DFT results

1. Ti₅PdSb₂ (I4/mcm): DFT-PBEsol lowest optical phonon at the zone centre (negative if imaginary) 68.12 cm⁻¹
2. Ba₄Ag₃Cu (Pmm2), V(Ba)⁰ (next to 7 Ag), 32-atom simulation cell, with respect to the elemental phases: DFT-PBEsol formation energy 1.77 eV
3. ZrNb₂VN₄ (Pmm2), Sb(Nb) (site 1 of 2), 25% Sb-doped: DFT-r2SCAN lattice constant a 3.005 Å, lattice constant b 5.597 Å, lattice constant c 5.176 Å, mean distance from the doped site to its 6 nearest neighbours 2.412 Å, change in volume per atom 3.532 %
4. PdNi₃GeSi (P3m1), (112̄0) slab, 4.0 Å thick: HSEsol calculated band gap 0.00 eV
5. Rb₄MnBr₆ (R3̄c), V(Br)⁰, 44-site supercell: r2SCAN+rVV10 calculated widest gap near the Fermi level 2.417 eV, calculated gap between filled and empty levels 0.429 eV
6. Ni₄Pd (Immm): HSEsol volume 11.8 Å³ per atom
7. nordenskiöldine (CaB₂SnO₆), V(B)⁰, 40-site supercell: DFT-HSE06 calculated gap between filled and empty levels 2.435 eV, net spin moment of the cell 3 μB, largest spin moment on one atom 0.839 μB
8. Hf₃Ti₂C₂N₃ (Imm2), V(Hf)⁰ (site 3 of 3), 50-site supercell: r2SCAN+SOC density of states within about 0.4 eV of the Fermi level 0.230 states/eV per atom
9. Co2CuSn4 (R-3m): DFT-r2SCAN formation energy 0.07 eV per atom
10. Pu₂AsP (P4/mmm): HSE12s volume 25.0 Å³ per atom
11. AgCuCdSiTe₄ (I4̄), vanadium incorporated on the Si sublattice, site fraction 1/5: DFT-HSE06 calculated gap between filled and empty levels 0.981 eV, net spin moment of the cell 1 μB, largest spin moment on one atom 1.813 μB
12. CsAg2Br2Cl (Ama2): SevenNet-l3i5 (machine-learned potential) bulk modulus 9 GPa
13. Mg₂ZrTi, (110)-cut slab, t ≈ 8 Å, outermost Mg atoms replaced with Li: DFT-r2SCAN net magnetic moment 0.36 μB per atom
14. Y₅Ru₄Ga (P4/mmm), V(Y)⁰ (8-fold site), 40-atom simulation cell, with respect to the elemental phases: DFT-HSE06 (remark: doubtful: it includes the strain energy of another functional's geometry) formation energy 6.01 eV
15. TiCoP (Pnma): HSEsol density of states within about 0.4 eV of the Fermi level 0.220 states/eV per atom
16. RbCuF₃ (I4/mcm), (100) slab, 5.9 Å thick: DFT-r2SCAN mean distance to the nearest neighbour 2.031 Å, distance between the film's outermost nuclei 5.287 Å, shortest distance between two atoms 1.808 Å
17. V₂PdAuS₄ (P3̄m1), Mn(V), site fraction 1/8: DFT (LDA) density of states within about 0.4 eV of the Fermi level 0.457 states/eV per atom
18. NiB (C2/c), Ga(B), site fraction 1/16: DFT-HSE06 substitution energy 1.68 eV
19. Ti₂PdN (P6₃/mmc): r2SCAN+SOC density of states within about 0.4 eV of the Fermi level 0.723 states/eV per atom
20. perovskite YTiO₃ (Pnma): HSE12s calculated gap between filled and empty levels 2.964 eV, largest spin moment on one atom 0.752 μB [expt.: ordered moment = 0.753 μB (for Ti, the component along the 7.6 Å axis, at 2 K, by neutron diffraction, on a powder)]
21. CsNaPb₂Br₆ (R3), Naᵢ⁰, 30-atom simulation cell, with respect to the elemental phases: optB86b-vdW (remark: doubtful: it includes the strain energy of another functional's geometry) formation energy -0.56 eV
22. Ti5NbNi6Ag3 (Cmmm), middle pair: DFT (LDA) density of states within about 0.4 eV of the Fermi level 0.890 states/eV per atom
23. Sc₂InN₃ (Pmmn), (010) slab, 9.1 Å thick: r2SCAN+SOC calculated smallest direct gap 1.763 eV
24. majindeite (Mg₂Mo₃O₈), Sn(Mg) (6-fold site), site fraction 1/4: DFT-r2SCAN (remark: doubtful: a label or description may not fit the structure that was computed) substitution energy 3.76 eV
25. CdHg₂SeTe₂ (Imm2): DFT (LDA) calculated band gap 0.00 eV
26. La₂InGe (Amm2), (010) slab, 13.9 Å thick: DFT-PBEsol calculated band gap 0.00 eV
27. stannite-type Cu₂CdSiTe₄: PBE0 calculated widest gap near the Fermi level 1.951 eV, calculated gap between filled and empty levels 1.951 eV
28. ZrNi₅B₂ (Immm), (100) slab, 6.7 Å thick: r2SCAN+SOC work function 4.44 eV
29. PbSnSSe (Cm), As(Se) (next to 2 Pb and 3 Sn), site fraction 1/6: DFT (LDA) calculated widest gap near the Fermi level 0.225 eV, calculated gap between filled and empty levels 0.000 eV
30. NaAg2Cl3 (I4/mmm), (001) surface, 16.4 Å film: DFT-r2SCAN surface energy 0.23 J/m²
31. Hf2ZrPd4As4 (I-42m): DFT-PBEsol volume 19.7 Å³ per atom
32. Sr₄N₂HBr (R3̄m), S(N), site fraction 1/8: SevenNet-0 (machine-learned potential) substitution energy -2.37 eV